DFT results

DFT (PBEsol) gives cubic Cl6CrCs2Pb in #225 (spin-polarized, FM) a volume of 29.1 Å³/atom.

In experiments on C20H14N2O8 (P-1) at ambient pressure, the volume is 9.84 Å³/atom (296 K, diffraction). HSE06+D3(BJ) predicts that triclinic C20H14N2O8 in #2 (at 8 gigapascals) (remark: doubtful: the cell isn't fully relaxed) has a volume of 7.6 Å³/atom.

Measurements on unstrained FNa (Fm-3m) find a volume of 12.44 Å³/atom (303 K, diffraction). DFT (PBEsol) predicts that rock salt FNa (+1.6% isotropic strain within the (001) plane) has a volume of 12.7 Å³/atom.

hybrid DFT (HSE06) gives monoclinic Co2NiRhW2 in #5 a volume of 12.5 Å³/atom.